Within PBE, Ag5AuSn2 (Pm, monoclinic) is found to have a cell volume per atom of 20 Å³ per atom. ordered Si0.5Ge0.5 (R3m, rhombohedral) (+1.6% equibiaxial strain in (0001)) was studied in PET-MAD-S 1.6 (machine-learned potential), where its cell volume per atom equals 22 Å³ per atom. Experimentally, ZrRuSi (P-62m) has a volume of 15.78 Å³/atom (diffraction). Within PET-OMAD-S (machine-learned potential), ZrRuSi (P-62m, hexagonal) is found to have a cell volume per atom of 16 Å³ per atom. Ho6Ni2Sn (Immm, orthorhombic) was studied in PBE, where its cell volume per atom equals 25 Å³ per atom. Within PBEsol, RuCoAl2 (P4/mmm, tetragonal) (at 9 GPa) is found to have a cell volume per atom of 12 Å³ per atom. Within r2SCAN, Sn7C (Cm, monoclinic) is found to have a cell volume per atom of 30 Å³ per atom. Within r2SCAN, K4PBr (R-3m, rhombohedral) is found to have a cell volume per atom of 40 Å³ per atom. Within vdW-DF-cx, ordered In0.75Ga0.25As (P-43m, cubic) (uniaxial strain ∥ [111]: +0.8%) is found to have a cell volume per atom of 28 Å³ per atom. ordered Cd0.25Zn0.75S0.5Se0.5 (P3m1, trigonal) (uniaxial strain ∥ [1-100]: -2.4%) was studied in SevenNet-0+D3(BJ) (machine-learned potential), where its cell volume per atom equals 22 Å³ per atom. KBiTi2O6 (P4/mmm, tetragonal) (at 2.5 GPa) was studied in r2SCAN, where its cell volume per atom equals 12 Å³ per atom. ordered Cd0.5Hg0.5Br2 (P-4m2, tetragonal) was studied in PET-MAD-S 1.6+D3(BJ) (machine-learned potential), where its cell volume per atom equals 33 Å³ per atom. Within PET-OMat-S (machine-learned potential), ordered NiGe0.375Si0.625 (Cm, monoclinic) (uniaxial strain ∥ [010]: -0.8%) is found to have a cell volume per atom of 13 Å³ per atom. Measurements on unstrained Rh2Sn (Pnma) find a volume of 15.94 Å³/atom (diffraction). Rh2Sn (Pnma) (-1% uniaxial strain along [010]) was studied in r2SCAN, where its cell volume per atom equals 16 Å³ per atom. Measurements on unstrained PbTiO3 (P4mm) find a volume of 12.62 Å³/atom (298 K, diffraction). tetragonal PbTiO3 (uniaxial strain ∥ [100]: +3%) was studied in PET-OMAD-S (machine-learned potential) (remark: doubtful: the cells may differ in a second way, such as a distortion that only some of them made, so their differences needn't come from the stated change), where its cell volume per atom equals 12 Å³ per atom. In the lab, KI (Fm-3m) shows a volume of 43.78 Å³/atom (diffraction). KI (Fm-3m, cubic) was studied in r2SCAN, where its cell volume per atom equals 45 Å³ per atom. Cu2HOI (Pnma, orthorhombic) was studied in SevenNet-0 (machine-learned potential), where its cell volume per atom equals 19 Å³ per atom.